Computed values

Ba<sub>4</sub>ScNbSe<sub>8</sub> (C2/m, No. 12) by PET-MAD-S 1.6 (machine-learned potential) -> G<sub>H</sub> 24.36 GPa, polycrystalline Young's modulus (Hill) 62.31 GPa
MgZnO2 (R-3m), +3% uniaxial strain along [11-20] by DFT (r2SCAN) (remark: without LO-TO splitting) -> highest Γ-point phonon frequency 626 1/cm
Sr<sub>2</sub>ZrTiO<sub>6</sub> (I4/m, No. 87), at a pressure of 3 GPa by rigid-ion Morse (force field) -> volume 12.9 Å3/atom
rock salt CdO by DFT (PBEsol) -> formation energy from the elements -1.08 eV atom⁻¹ [experimental value: formation enthalpy -258.2 kJ/mol, or -1.338 eV/atom (monteponite)]
TiPtSi2 (Pmma) by DFT (LDA) -> volume 13.8 Å3/atom
In<sub>6</sub>PAs<sub>5</sub> (P3m1, No. 156) by DFT (PBEsol) -> elastic modulus C<sub>44</sub> 23.12 GPa, Poisson's ratio (Hill) 0.301, estimated Vickers hardness (empirical correlation) 3.960 GPa, polycrystalline longitudinal elastic wave velocity v<sub>l</sub> 4.110 km/s, v<sub>t</sub> (polycrystal) 2.194 km/s, Debye temperature from elastic constants 240.9 K
RuNiAl<sub>2</sub> (P4/mmm, No. 123) by PW91 -> softest optical mode frequency at q = 0 (negative if unstable) 163.2 1/cm
KNaZn<sub>2</sub>F<sub>6</sub> (Fm-3m, No. 225), at a pressure of 6 GPa by DFT (PBE) -> volume 12.8 Å3/atom
wurtzite MgO, +2.25% [1-100]/[11-20] shear strain by DFT (PBE) -> computed lowest direct bandgap 3.516 eV [experimental value: unstrained MgO (Fm-3m): band gap 7.8 eV (direct)]
Cu<sub>2</sub>MnSn (Cmcm, No. 63), under biaxial strain of -1.5% in the (100) plane by DFT (r2SCAN) -> N(E) within ~0.2 eV of E<sub>F</sub> 0.397 states/eV per atom, spin polarisation in the vicinity of the Fermi level -32.15 %, highest spin magnetic moment among all atomic sites 3.874 Bohr magnetons, E<sub>strain</sub> 4.017 meV per atom, mean biaxial stress (tension positive) -2.740 GPa [experimental value: unstrained Cu2MnSn (Heusler, Fm-3m): ordered moment 4.1 μB (for Mn)]
ScIn<sub>2</sub>P<sub>2</sub>As (P-6m2, No. 187) by PBE+D3(BJ) -> a-axis length 4.437 Å, lattice constant c 9.558 Å, ρ 4.193 g cm⁻³, ⟨d<sub>NN</sub>⟩ 2.562 Å
AlBNAs (R3m, No. 160) by PET-MAD-S 1.6 (machine-learned potential) -> volume 12.8 Å3/atom
Ge<sub>3</sub>ZrSn<sub>2</sub>O<sub>9</sub> (P-3m1, No. 164) by DFT (PBE) -> formation energy from the elements -1.41 eV atom⁻¹
Sr<sub>2</sub>ZrPbO<sub>6</sub> (Amm2, No. 38) by DFT (PBEsol) -> formation energy from the elements -2.54 eV atom⁻¹
WSSe (P-6m2) by HSE06@PBE -> computed lowest direct bandgap 1.527 eV [experimental value: WSSe (alloy, P63/mmc): optical gap 1.77 eV (1 layer, micro-photoluminescence peak)]
TaSbO5 (Cmcm) by DFT (PBEsol) (remark: doubtful: it includes the strain energy of another functional's geometry) -> formation energy from the elements -1.87 eV atom⁻¹
TeMoO<sub>6</sub>, sheet, same cell size and shape as WMoO<sub>6</sub> by DFT (PBEsol) (remark: doubtful) -> workfunction 8.06 eV
Ta<sub>4</sub>SeTe, sheet by DFT (PBE) -> N(E) within ~0.2 eV of E<sub>F</sub> 0.723 states/eV per atom
Ni<sub>2</sub>GeSi (P2<sub>1</sub>, No. 4), under biaxial strain of +0.5% in the (001) plane by DFT (PBEsol) -> distance from Si to its farthest first-shell neighbor 2.887 Å, (001) out-of-plane strain -0.720 %
B2 RuAl by DFT (r2SCAN) -> bulk modulus B<sub>0</sub> 224 GPa [experimental value: bulk modulus 208 GPa]
HfS2, sheet by LAK -> valence band maximum below the vacuum level 6.96 eV
TaRuCoAl (P4mm, No. 99) by DFT (PBEsol) -> volume 13.6 Å3/atom
cubic BaZrO3 (Pm-3m), -1.5% biaxial strain in the (001) plane by hybrid DFT (HSE06) -> computed lowest direct bandgap 4.878 eV [experimental value: unstrained BaZrO3 (cubic perovskite, Pm-3m): smallest direct gap 4.89 eV (UV-visible transmittance)]
Pb<sub>4</sub>As<sub>2</sub>O (I4/mmm, No. 139) by DFT (PBE) -> computed electronic band gap 0.00 eV
GeSi<sub>3</sub>O<sub>8</sub> (Cmmm, No. 65), under biaxial strain of +2.4% in the (001) plane by GLLB-SC -> computed electronic band gap 6.13 eV
CsLiTeO<sub>4</sub> (I-4, No. 82) by DFT (PBE) -> volume 21.4 Å3/atom
cubic BaFeO<sub>3</sub>, FM spin arrangement by DFT (PBE) -> magnetic moment 0.71 μB/atom [experimental value: BaFeO3 (cubic perovskite, Pm-3m): saturation moment per atom 0.7 μB (powder, in a saturating field, magnetisation)]
NbTiO<sub>4</sub> (I-4m2, No. 119), same cell size and shape as NbWO<sub>4</sub> by DFT (PBE) -> ⟨d<sub>NN</sub>⟩ 2.001 Å, mean distance between the titanium site and the 6 closest atoms 2.003 Å
CrFeHgZn (P4mm, No. 99), at a pressure of 8 GPa by DFT (PBEsol) (remark: not the ground state) -> volume 13.8 Å3/atom
NiTe (P6<sub>3</sub>/mmc, No. 194), same cell size and shape as PdTe by DFT (PBEsol) -> N(E) within ~0.2 eV of E<sub>F</sub> 0.741 states/eV per atom, ⟨v<sub>F</sub>⟩ 4.338 10⁵ m/s, highest spin magnetic moment among all atomic sites 0.000 Bohr magnetons, Drude ħω_p (rms average over x, y and z) 5.423 eV, ω<sub>p</sub> (basal plane) 4.991 eV, c-axis unscreened plasma energy 6.198 eV
GaSc<sub>3</sub>N<sub>4</sub> (C2/m, No. 12) by DFT (PBEsol) -> ρ 5.006 g cm⁻³, ⟨d<sub>NN</sub>⟩ 2.186 Å, a-axis length 10.30 Å, cell length b 3.125 Å, lattice constant c 5.436 Å, angle between the a and c axes of the conventional cell 98.98 deg
In<sub>2</sub>GaSb<sub>3</sub> (Imm2, No. 44), uniaxially strained by +1.2% along [100] by DFT (PBEsol) (remark: doubtful: the gap is so narrow that the bands may be crossed or inverted) -> computed electronic band gap 0.02 eV